## orthorhombic ordered GaP0.75As0.25 [Amm2, no. 38], at p = 3 GPa
r2SCAN meta-GGA results
lowest ω_opt(Γ) (< 0 if imaginary): 69.79 cm⁻¹
average high-frequency dielectric constant: 9.607
orientationally averaged refractive index in the long-wavelength limit: 3.100

## tetragonal ZrSi4GeN8 [I-4, no. 82], +1.6% (001) biaxial strain
r2SCAN meta-GGA results
conduction-band effective mass: 0.49 m_0

## rhombohedral GaSc3Cu2O8 [R-3m, no. 166], -1.5% (11-20) biaxial strain
MACE-MPA-0 (machine-learned potential) results
average volume per atom: 12 A^3/atom

## orthorhombic AlInAsSb [Pmm2, no. 25], uniaxial strain ∥ [001]: +3.6%, transverse dimensions constant
MACE-MPA-0+D3(BJ) (machine-learned potential) results
strain energy: 8.644 meV/atom
longitudinal stress in uniaxial tension (+) or compression (−): 2.635 GPa

## CsSbP2O8 [P-3], +0.8% uniaxial strain along [0001]
optB88-vdW results
average volume per atom: 16 A^3/atom
experiment: unstrained CsSbP2O8 (P-3): volume 15.50 Å³/atom (293 K, diffraction)

## trigonal GaAl5P6 [P31m, no. 157], -1.6% (0001) biaxial strain
DFT (PBE) results
lattice constant a: 6.624 Å
c lattice constant: 6.435 Å
density: 2.651 g/cm^3
average nearest-neighbor distance: 2.358 Å
minimum first-shell distance around P: 2.357 Å
distance from phosphorus to the furthest atom in its first coordination sphere: 2.390 Å

## tetragonal lead titanate, -2.4% (110) biaxial strain
vdW-DF-cx results
hole conductivity effective mass (directional harmonic mean): 0.534 m_0

## L21 GaMnCo2, under uniaxial strain of +3% in the [110] direction
SevenNet-l3i5 (machine-learned potential) results
strain energy: 4.615 meV/atom
longitudinal stress in uniaxial tension (+) or compression (−): 4.640 GPa